{"formula": "trigonal MoSeTe", "sg": "P3m1, No. 156", "case": "-0.75% isotropic strain within the (0001) plane", "xc": "LDA", "computed smallest direct gap [eV]": 0.766}
{"formula": "YIn2N3", "sg": "P-3m1", "xc": "PBE", "shear modulus (Hill average) [GPa]": 84.39, "Young's modulus (Hill average) [GPa]": 214.5, "elastic constant C11 [GPa]": 298.5, "elastic constant C12 [GPa]": 97.11, "elastic constant C13 [GPa]": 80.48}
{"formula": "BiSbTe₃", "case": "sheet, strained +3.2% along both in-plane axes", "xc": "PET-OMAD-S (machine-learned potential)", "lowest optical phonon at the zone centre (negative if imaginary) [cm⁻¹]": 40.95}
{"formula": "rhombohedral InBAs₂", "sg": "R3m, No. 160", "xc": "PET-OMAD-S (machine-learned potential)", "volume [Å³ per atom]": 20}
{"formula": "face-centered cubic gold", "case": "-0.8% isotropic strain within the (001) plane", "xc": "PBEsol", "density of states within about 0.2 eV of the Fermi level [states/eV per atom]": 0.284, "mean Fermi velocity [10⁵ m/s]": 13.37, "energy relative to the unstrained cell [meV/atom]": 0.523, "mean in-plane stress, positive in tension [GPa]": -0.743}
{"formula": "tetragonal PdCoNi₆", "sg": "P4/mmm, No. 123", "xc": "PET-OMat-S (machine-learned potential)", "shear modulus (Hill average) [GPa]": 86.98, "Young's modulus (Hill average) [GPa]": 227.1, "elastic constant C11 [GPa]": 264.8, "elastic constant C12 [GPa]": 159.2, "elastic constant C13 [GPa]": 158.9, "elastic constant C33 [GPa]": 268.0}
{"formula": "cubic La₂CoSnO₆", "sg": "Fm3̄m, No. 225", "case": "external pressure of 2.5 GPa", "xc": "LDA", "magnetic moment [μB per atom]": 0.0}
{"formula": "orthorhombic AgNiSb", "sg": "Pna2₁, No. 33", "xc": "PBE", "largest spin moment on one atom [μB]": 0.000}
{"formula": "orthorhombic ordered K₀.₅Li₀.₅TaO₃", "sg": "Pmm2, No. 25", "case": "+1.6% strain along [010], no Poisson relaxation", "xc": "LAK", "computed smallest direct gap [eV]": 2.893}
{"formula": "kesterite copper magnesium tin sulfide", "case": "+3% isotropic strain within the (001) plane", "xc": "PBEsol", "remark": "doubtful: the gap is so narrow that the bands may be crossed or inverted", "computed band gap [eV]": 0.1, "experiment": "Cu2MgSnS4 (I-4): band gap 1.55 eV (film, optical absorption)"}
{"formula": "cubic titanium(IV) carbide", "xc": "PBE", "volume [Å³ per atom]": 10, "experiment": "volume 10.13 Å³/atom (diffraction)"}
{"formula": "MoSSe", "case": "sheet, εyy = +1.6%, other strain components zero, y in-plane and ⊥ shortest lattice vector", "xc": "GFN1-xTB (tight binding)", "computed band gap [eV]": 1.1}
{"formula": "rhombohedral ordered In₀.₅Ga₀.₂₅Al₀.₂₅As", "sg": "R3m, No. 160", "xc": "PBEsol+D3", "remark": "doubtful: so small a gap may close between the k-points", "computed band gap [eV]": 0.1}
{"formula": "SnGeSi2O8", "sg": "P2/m", "case": "-1.2% biaxial strain in the (001) plane", "xc": "MACE-MPA-0+D3(BJ) (machine-learned potential)", "volume [Å³ per atom]": 9}
{"formula": "ordered Hf₀.₅Zr₀.₅Se₂", "case": "sheet", "xc": "PET-MAD-S 1.6 (machine-learned potential)", "remark": "without LO-TO splitting", "highest zone-center phonon [cm⁻¹]": 244}
{"formula": "orthorhombic ordered Ga₀.₈₇₅In₀.₁₂₅N", "sg": "Cmmm, No. 65", "case": "using the Sc₇InN₈ cell parameters", "xc": "r²SCAN", "mean distance to the nearest neighbour [Å]": 2.149, "mean distance from the Ga site to its 6 nearest neighbours [Å]": 2.250}